PBEsol run on NiCu intermetallic (P4/nmm), (110)-oriented surface, 7.0 Å film finished: magnetic moment = 0.24 μ_B/atom
rev-vdW-DF2 run on TaMoSTe3 (P3m1), Bi substituting for Te (site 3 of 3), 8.33% Bi finished: unit cell dimension a = 3.497 Å, unit-cell edge length c = 13.70 Å, average distance from the impurity site to the 3 nearest atoms = 2.901 Å, relative change in volume per atom = -0.206 %
SevenNet-l3i5 (machine-learned potential) run on germanium dioxide (P6_422) finished: average volume per atom = 16.8 Å^3/atom [measured: GeO2 (P42/mnm): volume = 9.21 Å³/atom (diffraction)]
PBE run on Al2Cu intermetallic (P-3m1), neutral Cu self-interstitial (Cu_i), 27-atom cell finished: density of states within about 0.4 eV of the Fermi energy = 0.272 states/eV per atom
PET-OMat-S (machine-learned potential) run on Au3AgIn intermetallic (P3m1), (11-20)-oriented surface, 6.9 Å film finished: surface energy per unit area = 0.63 J/m2
PBEsol+D3(BJ) run on (110) rock-salt zinc oxide surface (Fm-3m), 7.6 Å film (remark: doubtful: it includes the strain energy of another functional's geometry) finished: surface energy per unit area = 2.36 J/m2
PBE run on HfSnO4 (hafnium tin oxide) (I4_1md), neutral Hf on the Sn site (Hf_Sn), 24-atom cell, from the pure elements (remark: doubtful: it includes the strain energy of another functional's geometry) finished: ΔE_f = -5.50 eV
r²SCAN run on TaWN2 (tantalum tungsten nitride) (Pmm2), neutral Ta-site vacancy (V_Ta), 32-atom cell, from the pure elements finished: ΔE_f = -0.40 eV
HSE03 run on 2H-tin disulfide finished: calculated minimum direct energy gap = 2.495 eV [measured: smallest direct gap = 2.88 eV (optical measurement)]
PBEsol run on ordered Hf0.25Zr0.75C (P4/mmm), neutral Zr-site vacancy (V_Zr) (site 2 of 2), 32-atom cell, from the pure elements finished: ΔE_f = 9.47 eV
PBE run on (11-20) ordered Mg0.5Zn0.5O surface (R-3m), 6.0 Å film finished: valence band maximum below the vacuum level = 4.94 eV
MACE-MPA-0 (machine-learned potential) run on Sc2InGaO6 (scandium indium gallium oxide) (R3) finished: average volume per atom = 11.8 Å^3/atom
r²SCAN+D3(BJ) run on (110) B2 LiAg surface, 6.7 Å film finished: electron work function = 3.54 eV
PET-OMAD-S (machine-learned potential) run on ordered AuGa1.75Al0.25 (Amm2), neutral Au-site vacancy (V_Au) (next to 2 Al and 6 Ga), 24-atom cell, from the pure elements finished: ΔE_f = 1.64 eV
PBE run on D022 VAl3 (I4/mmm) finished: unit cell dimension a = 3.773 Å, unit-cell edge length c = 8.320 Å [measured: a = 3.78, c = 8.321 Å (diffraction)]
PBE run on AlN, (10-10) film, about 14 Å thick, with In for the outermost Al finished: E_vac − E_CBM = 3.95 eV
PET-MAD-S 1.6 (machine-learned potential) run on ordered Ge0.625Si0.375 (Pmm2), neutral Si self-interstitial (Si_i), 32-atom cell, Si-rich finished: ΔE_f = 3.94 eV
PBE run on TaNbO5 (tantalum niobium oxide) (Cm) finished: unit cell dimension a = 13.05 Å, length of lattice vector b = 3.859 Å, unit-cell edge length c = 3.954 Å
r²SCAN+D4 run on ordered In0.5Ga0.5Se (R3m), two-dimensional (2D) nanosheet, 4 layers (remark: doubtful) finished: E_vac − E_CBM = 4.23 eV
PBEsol run on ordered AlP0.25As0.75 (I-42m) finished: ε(0) = 11.3
MACE-MPA-0 (machine-learned potential) run on ScGaAl6N8 (scandium gallium aluminum nitride) (F-43m) finished: G_H = 94.94 GPa, Hill-averaged Young's modulus = 241.5 GPa, maximum zone-centre phonon frequency ω_max of the modelled cell = 737.1 cm^-1, enthalpy of mixing ΔH_mix from the P-43m end members GaAl3N4 and ScAl3N4 = 7.151 meV per atom
PBEsol run on WRuO4 (tungsten ruthenium oxide) (Cmmm), P on the O site (P_O) (next to 2 Ru and 1 W), 12.5% P finished: density of states within about 0.4 eV of the Fermi energy = 0.359 states/eV per atom
optB88-vdW run on Pb2Ti2P3F3 (P2/m), Si on the P site (Si_P) (site 1 of 2), 1 in 9 (remark: doubtful) finished: density of states within about 0.4 eV of the Fermi energy = 0.456 states/eV per atom
PBE run on (11-20) WC-type niobium nitride surface, 7.4 Å film finished: surface energy per unit area = 2.87 J/m2
PBEsol run on (11-20) Sr2PH surface (P3m1), 6.6 Å film finished: valence band maximum below the vacuum level = 3.20 eV
PBE run on La2Ni2In intermetallic (P4/mbm), (101)-oriented surface, 5.2 Å film finished: density of states within about 0.2 eV of the Fermi energy = 0.972 states/eV per atom
PBEsol run on CuAl3 intermetallic (R-3m), (010)-oriented surface, 4.2 Å film (remark: doubtful) finished: density of states within about 0.2 eV of the Fermi energy = 0.361 states/eV per atom
PBE run on Ti3Pd5 intermetallic (P4/mmm), Au on the Pd site (Au_Pd) (next to 5 Pd and 5 Ti), 1 in 20 finished: energy of substitution = 0.11 eV
PBEsol run on Al4In2PAs5 (Pm) finished: average volume per atom = 24.1 Å^3/atom
PBE run on zinc-blende cadmium selenide (F-43m) finished: unit cell dimension a = 6.208 Å [measured: a = 6.081 Å (cubic)]
PBE+D3(BJ) run on NbMo3S8 (niobium molybdenum sulfide) (P-6m2), neutral Mo-site vacancy (V_Mo) (site 1 of 2), 36-atom cell (remark: doubtful) finished: density of states within about 0.4 eV of the Fermi energy = 0.413 states/eV per atom
r²SCAN run on (010) monoclinic KO3Cl surface, 5.6 Å film finished: E_vac − E_CBM = 0.99 eV